CoAl2Se4 (I-4)
functional: r2SCAN+rVV10
maximum on-site magnetic moment: 2.38 μB
μ0M: 0.00 T
energy gain of the FM state over the most stable alternative spin configuration: -10 meV per magnetic atom

monoclinic TiCr2Ir3 (P2/c)
functional: r2SCAN
maximum on-site magnetic moment: 2.67 μB
μ0M: 0.00 T
Fermi-level spin polarization magnitude: 0.00 %
energy gain of the FM state over the most stable alternative spin configuration: -233 meV per magnetic atom

orthorhombic VSb3S6 (Pmn21)
functional: r2SCAN+rVV10
maximum on-site magnetic moment: 1.92 μB
μ0M: 0.10 T
energy gain of the FM state over the most stable alternative spin configuration: 2 meV per magnetic atom

monoclinic Mn2Sc2S5 (C2/m)
functional: r2SCAN+rVV10
maximum on-site magnetic moment: 4.24 μB
μ0M: 0.00 T
energy gain of the FM state over the most stable alternative spin configuration: -70.3 meV per magnetic atom

NaNiPO4 (Cc)
functional: r2SCAN+U
maximum on-site magnetic moment: 1.72 μB
μ0M: 0.00 T
energy gain of the FM state over the most stable alternative spin configuration: -4.7 meV per magnetic atom

cubic Co20Al3B6 (Fm-3m)
functional: r2SCAN
maximum on-site magnetic moment: 1.51 μB
μ0M: 0.96 T
Fermi-level spin polarization magnitude: 41 %
energy gain of the FM state over the most stable alternative spin configuration: 56 meV per magnetic atom
experiment: ordered moment = 0.6 μB (for Co, thermomagnetic measurement), saturation moment per atom = 0.41 μB (Cr23C6 type)

orthorhombic V3BO6 (Pnma)
functional: r2SCAN+U
maximum on-site magnetic moment: 1.51 μB
μ0M: 0.72 T
energy gain of the FM state over the most stable alternative spin configuration: 3 meV per magnetic atom

tetragonal ZrFeCo4Al2 (P4/mmm)
functional: r2SCAN
remark: the magnetic order is undecided
maximum on-site magnetic moment: 2.97 μB
μ0M: 0.69 T
Fermi-level spin polarization magnitude: 100 %
energy gain of the FM state over the most stable alternative spin configuration: 3 meV per magnetic atom

hexagonal InRuO3 (P6322)
functional: r2SCAN
maximum on-site magnetic moment: 0.16 μB
μ0M: 0.06 T
Fermi-level spin polarization magnitude: 71 %
energy gain of the FM state over the most stable alternative spin configuration: 6 meV per magnetic atom

CaFeRuO4 (Pnma)
functional: r2SCAN+U
remark: the magnetic order is undecided
maximum on-site magnetic moment: 3.92 μB
energy gain of the FM state over the most stable alternative spin configuration: -5 meV per magnetic atom

BaLaMnF7 (P21/c)
functional: r2SCAN+U
remark: the magnetic order is undecided
maximum on-site magnetic moment: 4.23 μB
μ0M: 0.39 T
energy gain of the FM state over the most stable alternative spin configuration: 0.0 meV per magnetic atom

rhombohedral Fe4GeO8 (R3m)
functional: r2SCAN+U
maximum on-site magnetic moment: 3.70 μB
μ0M: 0.00 T
energy gain of the FM state over the most stable alternative spin configuration: -191 meV per magnetic atom

monoclinic WMo2O7 (Pc)
functional: r2SCAN+rVV10
remark: the magnetic order is undecided
maximum on-site magnetic moment: 0.28 μB
μ0M: 0.01 T
Fermi-level spin polarization magnitude: 15 %
energy gain of the FM state over the most stable alternative spin configuration: 1 meV per magnetic atom

tetragonal Mn4Ni3Cu9 (P4/mmm)
functional: r2SCAN
maximum on-site magnetic moment: 3.76 μB
μ0M: 0.00 T
Fermi-level spin polarization magnitude: 0.00 %
energy gain of the FM state over the most stable alternative spin configuration: -57 meV per magnetic atom

cubic MnFe7 (Im-3m)
functional: r2SCAN
maximum on-site magnetic moment: 3.40 μB
μ0M: 2.67 T
Fermi-level spin polarization magnitude: 57 %
energy gain of the FM state over the most stable alternative spin configuration: 25 meV per magnetic atom

triclinic Li31Mg8Mn7N28 (P1)
functional: r2SCAN
remark: the magnetic order is undecided
maximum on-site magnetic moment: 1.49 μB
μ0M: 0.19 T
Fermi-level spin polarization magnitude: 100 %
energy gain of the FM state over the most stable alternative spin configuration: 2 meV per magnetic atom

VWCr2 (P-3m1)
functional: r2SCAN
maximum on-site magnetic moment: 2.62 μB
μ0M: 0.00 T
Fermi-level spin polarization magnitude: 0.00 %

tetragonal FeCoAg2 (P4mm)
functional: r2SCAN
remark: the magnetic order is undecided
maximum on-site magnetic moment: 3.13 μB
μ0M: 0.00 T
Fermi-level spin polarization magnitude: 0.00 %
energy gain of the FM state over the most stable alternative spin configuration: -3 meV per magnetic atom

tetragonal FePt2Cu (I4/mmm)
functional: r2SCAN
maximum on-site magnetic moment: 3.44 μB
μ0M: 0.86 T
Fermi-level spin polarization magnitude: 30 %
energy gain of the FM state over the most stable alternative spin configuration: 109 meV per magnetic atom

rhombohedral Li2RuWO6 (R3)
functional: r2SCAN+U
maximum on-site magnetic moment: 1.12 μB
μ0M: 0.23 T
Fermi-level spin polarization magnitude: 100 %
energy gain of the FM state over the most stable alternative spin configuration: 78 meV per magnetic atom

hexagonal Mn2Te2Se (P63/mmc)
functional: r2SCAN+rVV10
maximum on-site magnetic moment: 4.11 μB
μ0M: 0.79 T
Fermi-level spin polarization magnitude: 97 %
energy gain of the FM state over the most stable alternative spin configuration: 40 meV per magnetic atom

orthorhombic Ba2MnF7 (Immm)
functional: r2SCAN+U
maximum on-site magnetic moment: 3.29 μB
μ0M: 0.00 T
energy gain of the FM state over the most stable alternative spin configuration: -33 meV per magnetic atom

trigonal SrTiIrO6 (P312)
functional: r2SCAN
remark: the magnetic order is undecided
maximum on-site magnetic moment: 1.14 μB
μ0M: 0.00 T

rhombohedral Ti2MoFe6 (R-3m)
functional: PBEsol
remark: the magnetic order is undecided
maximum on-site magnetic moment: 1.38 μB
μ0M: 0.00 T
Fermi-level spin polarization magnitude: 0.00 %
energy gain of the FM state over the most stable alternative spin configuration: -9 meV per magnetic atom

hexagonal LaCo2AlO5 (P63/mmc)
functional: r2SCAN+U
maximum on-site magnetic moment: 2.51 μB
μ0M: 0.00 T

orthorhombic CuFe5N4 (Pmm2)
functional: r2SCAN
maximum on-site magnetic moment: 3.12 μB
μ0M: 0.29 T
Fermi-level spin polarization magnitude: 17 %
energy gain of the FM state over the most stable alternative spin configuration: -488 meV per magnetic atom

CaFeIn3O4 (Cm)
functional: r2SCAN
maximum on-site magnetic moment: 3.03 μB
Fermi-level spin polarization magnitude: 30 %

monoclinic Mn2Cu2ZnAl (C2/m)
functional: r2SCAN
maximum on-site magnetic moment: 4.03 μB
μ0M: 0.00 T
Fermi-level spin polarization magnitude: 0.00 %
energy gain of the FM state over the most stable alternative spin configuration: -91 meV per magnetic atom

monoclinic La2TiWS6 (P21/m)
functional: r2SCAN+rVV10
maximum on-site magnetic moment: 0.61 μB
μ0M: 0.00 T
Fermi-level spin polarization magnitude: 0.00 %
energy gain of the FM state over the most stable alternative spin configuration: -33 meV per magnetic atom

Co3TiS5 (P21/c)
functional: r2SCAN+rVV10
maximum on-site magnetic moment: 1.75 μB
μ0M: 0.00 T
Fermi-level spin polarization magnitude: 0.00 %
energy gain of the FM state over the most stable alternative spin configuration: -5 meV per magnetic atom

rhombohedral BiCu3Fe4O12 (R-3)
functional: r2SCAN
maximum on-site magnetic moment: 3.69 μB
μ0M: 0.83 T
energy gain of the FM state over the most stable alternative spin configuration: 16 meV per magnetic atom

monoclinic In2IrO5 (Pc)
functional: r2SCAN
maximum on-site magnetic moment: 0.29 μB
μ0M: 0.01 T
Fermi-level spin polarization magnitude: 46 %
energy gain of the FM state over the most stable alternative spin configuration: -6 meV per magnetic atom